{"formula": "ordered Ba0.5Sr0.5TiO3", "sg": "Amm2", "case": "+1.5% uniaxial strain along [001]", "xc": "DFT-PBEsol", "mean electron effective mass [m_e]": 0.64}
{"formula": "Cu", "sg": "Fm-3m", "xc": "DFT-r2SCAN", "volume [Å³/atom]": 11, "measured": "volume = 11.60 Å³/atom (diffraction)"}
{"formula": "AlN", "sg": "F-43m", "case": "-0.8% biaxial strain in the (001) plane", "xc": "DFT-r2SCAN", "energy relative to the unstrained cell [meV/atom]": 1.274, "mean in-plane stress, positive in tension [GPa]": -2.481}
{"formula": "zirconia", "sg": "Pca21", "case": "-1% biaxial strain in the (001) plane", "xc": "DFT (LDA)", "calculated band gap [eV]": 3.8, "measured": "unstrained ZrO2 (phase not stated): band gap = 5.8 eV"}
{"formula": "KAgTe", "sg": "P4/nmm", "case": "+1.5% uniaxial strain along [100]", "xc": "HSE03", "calculated band gap [eV]": 1.4}
{"formula": "Ga4Al2SbPAs4", "sg": "C2", "xc": "DFT (LDA)", "calculated band gap [eV]": 0.5}
{"formula": "nickel oxide", "sg": "R-3m", "case": "+5.4% shear strain between [11-20] and [1-100]", "xc": "RPBE", "highest zone-centre vibration of the computed cell [cm⁻¹]": 429.0, "largest spin moment on one atom [μB]": 1.414, "energy relative to the unstrained cell [meV/atom]": 6.289, "shear stress [GPa]": 4.083, "measured": "unstrained NiO (rhombohedral, R-3m): ordered moment = 2 μB (for Ni, neutron diffraction)"}
{"formula": "In4AlN3As2", "sg": "R3m", "xc": "PET-OMat-S (machine-learned potential)", "formation energy [eV/atom]": 0.0}
{"formula": "TiVO4", "sg": "Pmmm", "case": "-0.5% biaxial strain in the (001) plane", "xc": "DFT-PBEsol", "net magnetic moment [μB/atom]": 0.2}
{"formula": "ordered PbZr0.5Hf0.5O3", "sg": "Cm", "xc": "HSE06@PBE", "calculated band gap [eV]": 4.1}
{"formula": "HfSnS4", "sg": "Cmmm", "case": "-2.4% biaxial strain in the (001) plane", "xc": "MACE-MPA-0 (machine-learned potential)", "energy relative to the unstrained cell [meV/atom]": 8.208, "mean in-plane stress, positive in tension [GPa]": -2.384}
{"formula": "magnesium germanium nitride", "sg": "P21/c", "case": "-2% biaxial strain in the (010) plane", "xc": "revTPSS", "calculated smallest direct gap [eV]": 2.545, "measured": "MgGeN2 (Pna21): band gap = 4.28 eV (film, optical transmittance)"}